Computed values

In₄AlP₅ (space group R3m), using the In₄AlAs₅ cell parameters by DFT-HSE06 → computed smallest direct gap 1.087 eV; vs experiment: Al0.2In0.8P (P63mc): band gap 1.8 eV (nanostructure, 300 K, broad cathodoluminescence peak assigned to the shell)
K₃Br₂ClF₆ (space group C2/m) by DFT-HSE06 → formation energy referenced to the R3̄m phases of KClF₂ and KBrF₂ 0.737 meV per atom
TiRhNi₂ (space group I4/mmm) by PBEsol+SOC → computed bandgap energy 0.00 eV
fluorite-type PtIn₂ by SOGGA → DOS near EF (about ±0.2 eV) 0.372 states/eV per atom, mean carrier speed at the Fermi energy 11.55 10⁵ m/s
KBC (space group P6₃/mmc) by DFT-PBEsol → volume 11.4 Å3/atom
BaCaMg (space group Imma) by AM05 (remark: doubtful: it includes the strain energy of another functional's geometry) → formation energy from the elements -0.01 eV/atom
MoAu₂Ag (space group P4/mmm) by PBEsol+DMFT → computed bandgap energy 0.00 eV
Sr₂ZnCd₃Ge₂Si₂ (space group C2) by SG4 → volume 21.7 Å3/atom
CrRu₃ (space group Pm3̄m) by PET-OMat-S (machine-learned potential) → highest phonon frequency at q = 0 for the cell used in the calculation 223.8 cm-1
Pd2RhIn3 (space group P-3m1) by DFT-PBEsol → DOS near EF (about ±0.2 eV) 0.476 states/eV per atom, modulus of rigidity (Hill average) 30.35 GPa, polycrystalline Young's modulus (Hill) 85.33 GPa, elastic tensor component C11 220.8 GPa, elastic tensor component C12 121.7 GPa, elastic tensor component C13 106.8 GPa
MoTa2VC3 (space group R3m) by SevenNet-0 (machine-learned potential) → compression modulus 182 GPa
L12 Pt₃In by optB86b-vdW → frequency of the lowest Γ-point optical mode (negative values denote imaginary frequencies) 98.81 cm-1